With r²SCAN+D4+SOC, we obtain for orthorhombic ordered Mg0.5Hg0.5S0.25Te0.75 (space group Pmm2, No. 25) a theoretical energy gap of 0.67 eV.
With MACE-MPA-0 (machine-learned potential), we obtain for tetragonal LiAgB2O4 (space group I-4, No. 82) a bulk modulus K of 179 GPa.
Calculations on orthorhombic AlBP2 (space group Pmc21, No. 26) with PBEsol on HSE06 bands + spin-orbit coupling yield a spherically averaged electron mobility μ_n (300 K) of 481.9 cm2/V·s and a hole mobility at room temperature averaged over x, y and z of 588.9 cm2/V·s.
Calculations on ZrMoSn2S8 (space group C2/m) with HSE12s+SOC yield an atomic volume of 23.0 Å^3/atom.
Calculations on monoclinic CdSiGeO5 (space group C2/c, No. 15) with r²SCAN (remark: without LO-TO splitting) yield a highest-frequency Γ mode without LO–TO splitting of 923 cm^-1.
With HSE, we obtain for orthorhombic IrNi5 (space group Cmmm, No. 65) ((010) plane strained biaxially by -0.75%) (remark: doubtful: the cell isn't fully relaxed) a net magnetization of 0.91 μ_B/atom.
As measured, ScCo2Sn (Fm-3m) at ambient pressure has a volume of 14.81 Å³/atom (diffraction). With HISS, we obtain for Heusler ScCo2Sn (under an applied pressure of 15 GPa) (remark: doubtful) an atomic volume of 14.6 Å^3/atom.
Calculations on orthorhombic AgCu2 (space group Immm, No. 71) with GGA-PBEsol yield an electron-phonon resistivity at 300 K of 2.3 μΩ·cm.
With GGA-PBEsol, we obtain for ScAgZnSn (space group Pmmm) (remark: without LO-TO splitting) a highest-frequency Γ mode without LO–TO splitting of 245 cm^-1.
Calculations on tetragonal Sc2RhPt (space group P4/mmm, No. 123) with HSE (remark: without LO-TO splitting) yield a highest-frequency Γ mode without LO–TO splitting of 319 cm^-1.
With SCAN+rVV10, we obtain for orthorhombic Ta5Fe (space group Cmmm, No. 65) an atomic volume of 16.2 Å^3/atom.
Calculations on rhombohedral WSiC2 (space group R3m, No. 160) with r²SCAN+SOC yield a density of states within about 0.2 eV of the Fermi energy of 0.375 states/eV per atom and a mean Fermi velocity ⟨v_F⟩ of 3.415 10⁵ m/s.
With GGA-PBEsol, we obtain for orthorhombic Co3Al2Ge2 (space group Immm, No. 71) a bulk modulus K of 166 GPa.
With N12, we obtain for LaPdIrGe2 (space group I-4m2) a density of states within about 0.2 eV of the Fermi energy of 0.809 states/eV per atom.
Experiment gives P (Cmce) a volume of 19.03 Å³/atom (293 K, diffraction). With optB88-vdW, we obtain for black P an atomic volume of 20.0 Å^3/atom.
With rVV10, we obtain for rhombohedral GeBi2S2Te2 (space group R3m, No. 160) an atomic volume of 29.6 Å^3/atom.
Calculations on orthorhombic CdSbP (space group I212121, No. 24) with HSEsol yield a theoretical energy gap of 0.42 eV.
Calculations on tetragonal ordered In0.2Al0.8Sb0.6As0.4 (space group I-4m2, No. 119) with GGA-PBEsol yield an isotropic aggregate V_S of 2.604 km s⁻¹ and a Debye temperature derived from elastic moduli of 285.7 K.
With GGA-PBEsol, we obtain for tetragonal Sc3TiZn4 (space group P4/mmm, No. 123) a bulk modulus K of 92 GPa.
With AM05, we obtain for orthorhombic CdZn2S2Se (space group C222, No. 21) ((001) plane strained biaxially by +1%) a theoretical E_g^dir of 0.758 eV.
With HSE, we obtain for monoclinic Pb2PtS6 (space group C2/m, No. 12) (remark: doubtful: the gap is so narrow that the bands may be crossed or inverted) a theoretical E_g^dir of 0.454 eV.
Experiment gives unstrained SnO2 (rutile, P42/mnm) a highest zone-centre phonon of 782 cm⁻¹ (single crystal, B2g). With HISS, we obtain for rutile SnO2 (space group P42/mnm, No. 136) ((100) plane strained biaxially by +0.75%) (remark: without LO-TO splitting) a highest-frequency Γ mode without LO–TO splitting of 809 cm^-1.
With r²SCAN, we obtain for hexagonal Ti6Si2P (space group P-62m, No. 189) (with the lattice vectors of Ti6Ga2P) an electron-phonon resistivity at 300 K of 34.1 μΩ·cm.
Calculations on Sr2TlInCl2Br4 (space group Pm) with r²SCAN yield a low-frequency dielectric constant of 9.7.